Computed values

Crystal	Space group	Case	Functional	Remark	Atomic volume [Å³ per atom]	observed
In5PAs4	Imm2	+0.75% biaxial strain in the (100) plane	PET-OMat-S (machine-learned potential)	-	29.3	-
Ti₄CoHg₃	P4/mmm	-	PBEsol	doubtful: it relaxed to a cell whose proportions differ from the given one's by over 8%	16.6	-
VCrPt6	P4/mmm	+1.5% biaxial strain in the (001) plane	PBEsol	-	14.6	-
Mn₄Ni₅	I4/mmm	biaxially strained by +3% in the (001) plane	CHGNet 0.3.0 (machine-learned potential)	not the ground state	12.1	-
Ge₃Se₂S	Amm2	biaxially strained by -1.6% in the (001) plane	r²SCAN+rVV10	-	22.5	-
SnPtTe₄	C2/m	-	SCAN+rVV10	-	28.6	-
Mg3SeTe2	P-3m1	-	LDA	-	23.8	-
In3Al2Sb2As3	Imm2	-	r²SCAN	-	28.6	-
SnGeO₄	Cmmm	-	PBEsol	-	10.8	-
Sc₂OS₂	P4/nmm	biaxially strained by +2.4% in the (001) plane	PBEsol	-	17.3	-
C₁₂H₈AgN₅O₃	C2	at a pressure of 4 GPa	rVV10	-	9.3	C12H8AgN5O3 (C2) at ambient pressure: volume = 11.46 Å³/atom (293 K, diffraction)
Sr₂Mn₃Sb₂O₂	I4/mmm	treated as non-magnetic	PBEsol	-	17.4	-
C7H5NO5	P-1	-	SevenNet-0+D3(BJ) (machine-learned potential)	-	10.3	volume = 9.91 Å³/atom (120 K, diffraction)
C₈H₂₄Ga₂N₂	P2₁/c	-	rVV10	-	8.7	-
Sn₂Pb₃Se₂Te₃	Imm2	-	r²SCAN	-	31.8	-
CsLi₂Br₃	P4̄m2	-	PBEsol	-	29.0	-
Ga₄BPAs₄	Imm2	biaxially strained by -1% in the (100) plane	PET-OMAD-S (machine-learned potential)	-	19.8	-
Si₇C	Pm	at a pressure of 5 GPa	r²SCAN	-	16.6	-
LuRu2BP	Cmcm	-	r²SCAN	-	14.6	-
La₄Al₂O	I4/mmm	-	HSE06	-	28.8	-
ScNi₃Ga₂	P6₃/mmc	-1% [0001] uniaxial strain	HSE06	-	13.4	-
α-CF4	C2/c	-	LDA	-	11.0	volume = 13.28 Å³/atom (diffraction)
Y2ScIrGa3Sn2	Amm2	-	PBEsol	-	20.5	-
PtCo₅Al₆	Cmmm	-	SOGGA	-	11.7	-